DFT results

[PBE] HgCl2, sheet: theoretical energy band gap = 2.45 eV
[r2SCAN] ordered Hf0.5Ti0.5GeO4 (space group Immm, no. 71) (remark: without LO-TO splitting): highest Γ-point phonon frequency = 841 1/cm
[PBE] Zr2SnPtS8 (space group C2/c): average electron effective mass = 0.73 m₀
[r2SCAN] TaVN2 (space group P4/mmm, no. 123): electronic density of states near the Fermi level (within about 0.2 eV) = 0.695 states/eV per atom, ⟨v_F⟩ = 4.903 10⁵ m/s
[PBE] K3GaSe3 (space group P21/c), -3% biaxial strain in the (010) plane: a-axis length = 7.947 angstrom, cell parameter along the b axis = 13.99 angstrom, c-axis length = 10.24 angstrom, mass density = 3.128 g/cm^3, avg. NN distance r_NN = 2.774 angstrom, shortest K–neighbor distance in the first coordination shell = 3.210 angstrom
[HSE06@PBE] InAlO3 (space group R32, no. 155), biaxially strained by -2% in the (10-10) plane: theoretical minimum direct band gap = 4.660 eV
[GLLB-SC] In3AlGa2Se6, free-standing 2D crystal, in-plane strain: +4.8%, biaxial: theoretical energy band gap = 1.98 eV
[optB88-vdW] ordered Ti2In0.5Al0.5O (space group P-6m2, no. 187), biaxially strained by +1.6% in the (10-10) plane: electronic density of states near the Fermi level (within about 0.2 eV) = 0.699 states/eV per atom
[PBEsol] ordered Cd0.5Zn0.5GeO3 (space group R3, no. 146): formation enthalpy = -1.60 eV atom⁻¹
[PBEsol+D3] ordered AlSe0.5S0.5 (space group R3m, no. 160): formation enthalpy = -0.78 eV atom⁻¹
[LDA] graphite (carbon) (space group P6_3/mmc, no. 194), biaxially strained by +1% in the (0001) plane (remark: without LO-TO splitting): highest Γ-point phonon frequency = 1502 1/cm; vs experimental value: unstrained C (P63/mmc): highest zone-centre phonon 1338 cm⁻¹ (polycrystal, UV Raman)
[PBEsol] KIn2Ga (space group F-43m, no. 216): volume per atom = 25.3 Å³ per atom
[PBEsol] ordered W0.5Mo0.5N (space group P6_3/mmc, no. 194), +3% axial strain along [1-100] at fixed cross-section: electronic density of states near the Fermi level (within about 0.2 eV) = 0.372 states/eV per atom, uniaxial normal stress (compression negative) = 17.83 GPa
[MACE-MPA-0 (machine-learned potential)] ordered Mg0.25Cd0.25Zn0.5O (space group Pmm2, no. 25): wavenumber of the lowest-lying optical phonon at the Brillouin zone centre (negative if imaginary) = 72.89 1/cm
[GFN1-xTB (tight binding)] platinum(II) sulfide (PtS) (space group P4_2/mmc, no. 131), biaxially strained by +1.5% in the (100) plane, cell otherwise fixed: wavenumber of the lowest-lying optical phonon at the Brillouin zone centre (negative if imaginary) = 74.82 1/cm
[PBE] MnRhNiGe (space group F-43m, no. 216): magnetic moment = 1.05 Bohr magnetons per atom